First-principles data

PET-OMat-S (machine-learned potential) run on In2Ga3NAs4 [R3m] (remark: without LO-TO splitting) finished: maximum zone-center phonon frequency (no LO-TO splitting) = 541 cm⁻¹
HSE06 hybrid DFT run on CsTl2I3 [P-3m1] (remark: without LO-TO splitting) finished: maximum zone-center phonon frequency (no LO-TO splitting) = 78 cm⁻¹
DFT-LDA run on Cu₂PdZn [P4/mmm] finished: density of states N(E) averaged over approximately E_F ± 0.4 eV = 0.221 states/eV per atom
r2SCAN meta-GGA run on CuSnBi [P63mc] finished: V/N = 24.8 Å³/atom
MACE-MPA-0 (machine-learned potential) run on Co8AgPd [C2/m] finished: bulk modulus B_0 = 165 GPa
HSE06 hybrid DFT run on LiBiF₆ (lithium hexafluorobismuthate) [P312] finished: calculated band-gap energy = 5.29 eV
HSE06 hybrid DFT run on Hf4CN2 [I4/mmm] finished: V/N = 13.6 Å³/atom
r2SCAN meta-GGA run on Mg₃HgS₃Se [R3m] (remark: without LO-TO splitting) finished: maximum zone-center phonon frequency (no LO-TO splitting) = 388 cm⁻¹
DFT (PBEsol) run on elpasolite cesium sodium iron chloride, shear strain of +0.75% between the [001] and [110] directions finished: maximum local spin moment = 3.900 μ_B, elastic strain energy = 0.054 meV per atom, τ = 0.086 GPa; vs lab value: unstrained Cs2NaFeCl6 (Fm-3m): ordered moment 3.4 μB (for Fe, 1.5 K, neutron powder diffraction)
CHGNet 0.3.0 (machine-learned potential) run on CoPtO₂ delafossite finished: lowest q = 0 optical phonon frequency ν_opt (minus sign if imaginary) = 80.76 cm⁻¹
DFT (PBEsol) run on AlY₃O [Pm3̄m] finished: lowest q = 0 optical phonon frequency ν_opt (minus sign if imaginary) = 151.2 cm⁻¹, EPC constant λ = 0.351, mean free path l_e of conduction electrons at 300 K = 6.361 nm
EAM (force field) run on MoAl [P4/mmm] finished: lowest q = 0 optical phonon frequency ν_opt (minus sign if imaginary) = 160.8 cm⁻¹
HISS run on TiHfCN [P2/m] finished: density of states N(E) averaged over approximately E_F ± 0.2 eV = 0.221 states/eV per atom
HSE06 hybrid DFT run on MgCeSn [I4/mmm], +1% biaxial strain in the (100) plane finished: net magnetic moment μ = 0.39 μB/atom
BLYP+SOC run on LiZrIrNi [F-43m] finished: density of states N(E) averaged over approximately E_F ± 0.2 eV = 0.305 states/eV per atom
HSE06 hybrid DFT run on HgLi₂SiSe₂Te₂ [Fmm2] finished: d_max from Hg to its first coordination shell = 2.820 Å
r2SCAN meta-GGA run on Pb4Se3S [Cm] finished: lowest q = 0 optical phonon frequency ν_opt (minus sign if imaginary) = 12.91 cm⁻¹
HSE06 hybrid DFT run on Zn₄AgZr [F4̄3m] finished: V/N = 16.4 Å³/atom
r2SCAN meta-GGA run on SnTi₂ [P6₃/mmc] finished: volumetric mass density = 6.540 g cm⁻³, avg. NN distance r_NN = 2.757 Å, unit cell dimension a = 4.730 Å, c-axis lattice parameter = 5.621 Å, ⟨d⟩ from the Sn site to its 11 NNs = 2.931 Å; vs lab value: a = 4.653, c = 5.7 Å (Ni2In type)
DFT (PBEsol) run on Sn₃Cd₅Se₈ [R3̄m], +3% biaxial strain in (0001), no Poisson relaxation (remark: without LO-TO splitting) finished: maximum zone-center phonon frequency (no LO-TO splitting) = 139 cm⁻¹
optB88-vdW run on TiGeSi₂O₈ [Immm], -0.8% biaxial strain parallel to (001) finished: elastic strain energy = 2.705 meV per atom, average in-plane stress (tensile positive) = -6.042 GPa
r2SCAN meta-GGA run on Sn₂AlZn₃Y₃La₃ [Imm2], lattice fixed to that of La₃Y₃Zn₃AlGa₂ finished: density of states N(E) averaged over approximately E_F ± 0.4 eV = 0.556 states/eV per atom
PET-MAD-S 1.6 (machine-learned potential) run on LaKTe₂ [R3m] finished: formation enthalpy = -1.77 eV per atom
HSE06+D3 run on SbF₃ (antimony trifluoride) [Ama2], P = 2 GPa (remark: doubtful: two programs disagree under rVV10) finished: unit cell dimension a = 7.049 Å, relative change in volume ΔV/V_0 = -8.366 %; vs lab value: SbF3 (Ama2): a = 7.26, b = 7.46, c = 4.95 Å (diffraction, on the paper's own axes)